| formula | symmetry | system | expt. | functional | remark | result |
|---|---|---|---|---|---|---|
| Hg₂SeTe | P3m1 | - | - | DFT (PBE) | - | min. optical phonon freq. at Γ (imag. as negative) 19.20 cm⁻¹ |
| Zr₂BiNaO₆ | P4/mmm | - | - | SevenNet-l3i5 (machine-learned potential) | without LO-TO splitting | ω_max(Γ) 747 cm⁻¹ |
| AlFeLa₂O₆ | P4/mmm | - | - | DFT (PBE) | - | V/N 11 Å³/atom |
| L12 Ni₃Ge | Pm3̄m | - | C11 263 GPa (single crystal), C12 143 GPa (L12), C44 103 GPa (L12) | CHGNet 0.3.0 (machine-learned potential) | - | Hill shear modulus 33.57 GPa; VRH Young's modulus 94.92 GPa; elastic constant C11 210.4 GPa; elastic constant C12 169.8 GPa; elastic constant C44 46.98 GPa; VRH Poisson's ratio 0.414 |
| CoTi | Pm-3m | on the lattice of CoFe | unstrained CoTi (Pm-3m): bulk modulus 154 GPa | DFT (PBE) | - | bulk modulus B_0 281 GPa |
| Sb₂O₂ClBr | - | sheet, +1.2% uniaxial strain in its plane, at right angles to a shortest lattice vector | - | DFT (PBEsol) | - | theoretical energy gap 1.7 eV |
| InBAl₂As₄ | Pm | -2.4% uniaxial strain along [100] | - | DFT (PBEsol) | doubtful | m_e* 0.25 m0 |
| TaCrMo2N4 | P-6m2 | -0.75% uniaxial strain along [11-20] | - | DFT (r2SCAN) | - | mean density of states in a window of roughly ±0.2 eV centred on E_F 0.475 states/eV per atom; strain energy per atom 0.901 meV/atom; uniaxial normal stress (compression negative) -3.925 GPa |
| InGa3N4 | P3m1 | -0.5% biaxial strain in the (0001) plane | In0.25Ga0.75N (alloy, wurtzite, P63mc): band gap 2.71 eV (film, spectroscopic ellipsometry) | DFT (PBE) | - | theoretical energy gap 0.6 eV |
| HgPb₄S₅ | I4̄m2 | - | - | DFT (PBE) | - | V/N 34 Å³/atom |
| ThB12 | Fm-3m | at 10 GPa | - | r²SCAN+rVV10 | - | V/N 8 Å³/atom |
| AlRbO₂ | Fd3̄m | on the lattice of CsAlO2 | - | PET-OMat-S (machine-learned potential) | - | Hill shear modulus 40.80 GPa; VRH Young's modulus 104.2 GPa; elastic constant C11 102.6 GPa; elastic constant C12 65.16 GPa; elastic constant C44 68.21 GPa; VRH Poisson's ratio 0.276 |
| TiSiN₂O | Cc | - | - | DFT (LDA) | - | min. optical phonon freq. at Γ (imag. as negative) 141.0 cm⁻¹ |
| Mo₂WO₆ | P3m1 | - | - | DFT (PBE) | - | m_e* 0.63 m0 |
| PdCoNi₂ | P6̄m2 | - | - | PW91 | - | magnetic moment 0.8 Bohr magnetons per atom |
| Zn₃MgS₄ | Pm3̄m | at 2.5 GPa | - | PBE+D3(BJ) | doubtful | mean density of states in a window of roughly ±0.2 eV centred on E_F 0.074 states/eV per atom |
| orthorhombic TlI | - | - | formation enthalpy -123.9 kJ/mol (298 K) | PET-MAD-S 1.6 (machine-learned potential) | doubtful: it includes the strain energy of another functional's geometry | ΔE_f -0.9 eV atom⁻¹ |
| PbSbAsO6 | P-31c | +1.2% biaxial strain in the (0001) plane | - | DFT (PBEsol) | - | out-of-plane strain ε_⊥ for the (0001) orientation -1.264 % |
| ZnCdSSe | P3m1 | - | - | Stillinger-Weber (force field) | - | V/N 24 Å³/atom |
| Pb2ZrHfO6 | P4mm | - | - | rVV10 | - | theoretical direct band gap 2.281 eV |
| VBiNa₂O₆ | R3 | - | - | DFT (PBEsol) | - | mass per unit volume 5.675 g cm⁻³; average nearest-neighbor distance 1.983 Å; unit-cell edge length a 5.486 Å; c-axis lattice parameter 13.53 Å; ⟨d⟩ from the V site to its 6 NNs 1.897 Å |
| Li₆CSe | P6̄m2 | at 3 GPa | - | PBE+D3(BJ) | - | mean density of states in a window of roughly ±0.2 eV centred on E_F 0.099 states/eV per atom |
| Al₂SrSi₂ | P3̄m1 | - | - | DFT (PBEsol) | - | ΔE_f -0.3 eV atom⁻¹ |
| Si₃C₂Ge | P3m1 | - | - | DFT (LDA) | doubtful: it includes the strain energy of another functional's geometry | ΔE_f 0.1 eV atom⁻¹ |
| MnCaS₃ | P6₃mc | on the lattice of SrMnS3 | - | DFT (PBE) | doubtful | mean density of states in a window of roughly ±0.2 eV centred on E_F 0.164 states/eV per atom; spin polarization near E_F -43.09 % |
| Ti₂SrSi₂ | P3̄m1 | - | - | DFT (PBE) | - | ΔE_f -0.2 eV atom⁻¹ |
| Co2N3 | P-3m1 | - | - | DFT (PBEsol) | - | V/N 8 Å³/atom |
| ZrHfS₄ | Cmmm | - | - | GW (G0W0 from PBE) | - | theoretical energy gap 1.1 eV |
| NiPd₂PtSi₄ | Pm | +0.8% biaxial strain in the (100) plane | - | PET-OMat-S (machine-learned potential) | - | V/N 15 Å³/atom |
| ZnPt2In3 | R3m | - | - | DFT (PBEsol) | doubtful: it includes the strain energy of another functional's geometry | ΔE_f -0.4 eV atom⁻¹ |
| AlB₇N₈ | Cm | +3% biaxial strain in the (001) plane | - | GFN1-xTB (tight binding) | - | V/N 7 Å³/atom |
| Hf3TiC4 | Pmmm | - | - | DFT (PBEsol) | - | unit-cell edge length a 3.210 Å; cell parameter along the b axis 4.542 Å; c-axis lattice parameter 6.413 Å; mass per unit volume 11.21 g cm⁻³; average nearest-neighbor distance 2.248 Å; smallest first-neighbour distance of carbon 2.230 Å |